Calculated properties

* CsNaS in #194: HSE06+BSE refractive index at λ = 589 nm from the Bethe–Salpeter equation 2.294
* Pt2CuGa in Fmmm: PBEsol volume 13.8 A^3/atom
* ZrWV2 in Fm-3m: rSCAN average DOS within approximately ±0.2 eV of the Fermi level 1.566 states/eV per atom, average Fermi velocity 3.870 10⁵ m/s
* γ-GaSe in R3m, +1% uniaxial strain along [1-100]: r2SCAN+D3(BJ) (remark: without LO-TO splitting) highest phonon wavenumber at q = 0 (without LO–TO splitting) 309 cm-1 [expt.: unstrained GaSe (γ, R3m): highest zone-centre phonon 307.4 cm⁻¹ (single crystal, 298 K, A1 mode, Raman scattering)]
* YScAg in #107: r2SCAN average DOS within approximately ±0.2 eV of the Fermi level 1.635 states/eV per atom, average Fermi velocity 2.002 10⁵ m/s, unscreened plasma energy averaged over polarisation directions 2.948 eV, bare in-plane plasma frequency ω_p,ab 3.188 eV, unscreened plasma frequency along c 2.394 eV, ⟨ρλ⟩ (orientational average) 12.79 10⁻¹⁶ Ω m²
* Al2AsSb in #160: HSE06 calculated electronic band gap 1.13 eV
* FeIrRhGe in #216: r2SCAN net magnetic moment μ 1.10 μB per atom
* rock-salt potassium chloride: PET-OMAD-S (machine-learned potential) volume 30.4 A^3/atom [expt.: volume 30.94 Å³/atom (diffraction)]
* NbW in #227, uniaxial strain ε = -2% along [001]: PET-OMat-S (machine-learned potential) lowest optical phonon frequency at Γ (imaginary shown as negative) 160.1 cm-1
* Na2AlGaSe4 in #121: r2SCANh calculated electronic band gap 3.29 eV
* TiTaCu2Ge4 in P4mm: HSE06 average DOS within approximately ±0.2 eV of the Fermi level 0.142 states/eV per atom
* CuGaSn in #216: r2SCAN average DOS within approximately ±0.2 eV of the Fermi level 0.336 states/eV per atom, average Fermi velocity 11.92 10⁵ m/s, VRH shear modulus G 25.20 GPa, modulus of elasticity (Hill average) 68.26 GPa, elastic modulus C11 110.1 GPa, elastic modulus C12 62.06 GPa
* Ba2ZrPtO6 in #225: PBEsol static dielectric constant 20.2
* TeSe2 in #5, uniaxial strain ε = +1.6% along [010]: HSE06+D3 (remark: doubtful: the k-points may have missed a band edge, or a crossing of bands) calculated electronic band gap 1.62 eV
* CdHgZn5Te7 in R3m: r2SCAN volume 30.4 A^3/atom
* HfZr2C3 in P3m1, -0.8% biaxial strain in the (0001) plane: HSE06 calculated electronic band gap 0.88 eV